Computed values

Calculations on a neutral Bi vacancy in monoclinic BiCdClS2 (space group C2/m, monoclinic) (supercell of 30 atoms) with r²SCAN (remark: doubtful) yield a maximum atom-resolved spin moment of 0.809 μB.
Calculations on a neutral H interstitial in RhCo3Al4 (space group P4/mmm) (32-atom cell) with SOGGA11 yield a maximum atom-resolved spin moment of 0.029 μB.
Calculations on a (100)-oriented surface of monoclinic CoI2O6 (space group P2_1, monoclinic) (10.8 Å thick layer) with r²SCAN+rVV10 yield a maximum atom-resolved spin moment of 2.649 μB.
Calculations on a (010)-oriented surface of monoclinic Ca2FeO6Re (space group P2_1/c, monoclinic) (8.3 Å thick layer) with r²SCAN (remark: doubtful) yield a maximum atom-resolved spin moment of 3.811 μB.
With r²SCAN+rVV10, we obtain for monoclinic FFeO3Te (space group P2_1/c, monoclinic) (remark: not the ground state) a maximum atom-resolved spin moment of 4.051 μB.
Calculations on monoclinic CuO5Ti2 (space group C2/c, monoclinic) with r²SCAN+D3(BJ)-ATM yield a maximum atom-resolved spin moment of 0.660 μB.
Calculations on a neutral Br vacancy (1-fold site) in triclinic Br2N3S2V (space group P-1, triclinic) (supercell of 32 atoms) with r²SCAN+D3(BJ) (remark: doubtful) yield a maximum atom-resolved spin moment of 0.894 μB.
With SCAN+rVV10, we obtain for Cd substituting for Al in Ga5AlP2Sb4 (space group P3m1) (1 in 4) a maximum atom-resolved spin moment of 0.064 μB.
Calculations on monoclinic NiO4W with LDA+U (remark: not the ground state) yield a maximum atom-resolved spin moment of 1.767 μB. Experimentally, it has an ordered moment of 2.25 μB (single crystal, for Ni, single-crystal neutron diffraction).
Calculations on a Mg atom occupying a Na lattice site (site 2 of 2) in rhombohedral Br6CaNa2Sn (space group R3, rhombohedral) (site fraction 1/6) with r²SCAN (remark: doubtful: two programs disagree under PBEsol) yield a maximum atom-resolved spin moment of 0.382 μB.
With HISS, we obtain for a 2D slab of monoclinic F6FeY (space group C2/m, monoclinic) (1 layer thick) a maximum atom-resolved spin moment of 4.326 μB.
With r²SCAN+rVV10, we obtain for rhombohedral BaMnO8S2 (space group R-3, rhombohedral) a maximum atom-resolved spin moment of 4.478 μB.